First-principles data

When MnFe3Al2 (space group Cmmm) is calculated with MACE-MPA-0 (machine-learned potential), the volume is 12 Å³ per atom. When Sc2Mg (space group Cmcm) is calculated with SevenNet-l3i5 (machine-learned potential), the volume is 24 Å³ per atom. When RbIn2TlSe4 (space group P-6m2) (+2% biaxial strain in the (10-10) plane) is calculated with SevenNet-0 (machine-learned potential), the volume is 30 Å³ per atom. We ran r2SCAN+D4 on CsLi2BiBr6 (space group R-3) (+1% biaxial strain in the (10-10) plane) and found that its volume is 37 Å³ per atom. We ran AM05 on Cd2ZnTe3 (space group P3m1) and found that its volume is 33 Å³ per atom. We ran DFT-r2SCAN on RbAgZnS2 (space group C2/c) and found that its volume is 24 Å³ per atom. We ran DFT (LDA) on cinnabar-type HgSe (space group P3221) and found that its volume is 24 Å³ per atom. Experimentally, HgSe (F-43m) has a volume of 27.98 Å³/atom (diffraction). We ran LAK on CuNb2Sb3 (space group P-4m2) and found that its volume is 21 Å³ per atom. When zinc-blende SiGe (space group F-43m) is calculated with TM, the volume is 21 Å³ per atom. We ran PET-OMAD-S (machine-learned potential) on epsilon-Cu3Sn (space group Pmmn) and found that its volume is 14 Å³ per atom. When it is measured, the volume is 14.05 Å³/atom (diffraction). When rhombohedral barium titanate (under 15 GPa pressure) is calculated with DFT-PBEsol, the volume is 12 Å³ per atom. In the lab, BaTiO3 (R3m) at ambient pressure shows a volume of 12.84 Å³/atom (diffraction). When Pd2Cd5Au (space group Cmmm) is calculated with vdW-DF3-opt1, the volume is 18 Å³ per atom. We ran r2SCAN-L on MgCdO2 (space group R3m) (under 4 GPa pressure) and found that its volume is 14 Å³ per atom. When PtPd (space group I4_1/amd) is calculated with EAM (force field), the volume is 15 Å³ per atom. We ran MACE-MPA-0 (machine-learned potential) on MgCd2Sb2 (space group P-3m1) and found that its volume is 28 Å³ per atom. When TiHfW2N4 (space group Pmm2) is calculated with DFT-r2SCAN, the volume is 10 Å³ per atom. When CsH2I (space group Pmmn) is calculated with PET-MAD-S 1.6+D3(BJ) (machine-learned potential), the volume is 31 Å³ per atom. When Pb4ZnS4Se (space group R3m) is calculated with DFT-PBEsol, the volume is 24 Å³ per atom. When GeSi10C (space group P3m1) is calculated with HSE12s, the volume is 19 Å³ per atom. When Na2Li2BaP2 (space group R-3m) is calculated with DFT-r2SCAN, the volume is 22 Å³ per atom. When ScInCdSe3 (space group Cmcm) is calculated with DFT-PBEsol, the volume is 25 Å³ per atom. We ran TPSSh on MgBe5S2Te4 (space group P3m1) (+1.5% uniaxial strain parallel to [0001]) and found that its volume is 22 Å³ per atom. We ran DFT-HSE06 on LiMgLaPd2 (space group I-4m2) and found that its volume is 21 Å³ per atom. When Na (space group P63/mmc) is calculated with WC, the volume is 36 Å³ per atom. When it is measured, the volume is 37.81 Å³/atom (5 K, diffraction). When CdGa2HfO6 (space group P-3m1) is calculated with rVV10, the volume is 12 Å³ per atom. When Pt3In2Cu (space group P-3m1) is calculated with HISS, the volume is 17 Å³ per atom. When TaV2C (space group Cmcm) is calculated with DFT-HSE06, the volume is 12 Å³ per atom. When Nb3TeSe8 (space group C2/m) is calculated with r2SCAN+D3(BJ), the volume is 23 Å³ per atom. We ran DFT-HSE06 on LaRu2GeAs (space group I4mm) and found that its volume is 18 Å³ per atom. When TaNiCu (space group P-6m2) is calculated with DFT (LDA), the volume is 13 Å³ per atom. We ran DFT-r2SCAN on Li3SbSe2Te2 (space group Cmm2) and found that its volume is 35 Å³ per atom. We ran SG4 on Ba3SrNb2O9 (space group P-3m1) and found that its volume is 16 Å³ per atom. When Ba3SrNb2O9 (P63/mmc) is measured, the volume is 16.33 Å³/atom (diffraction).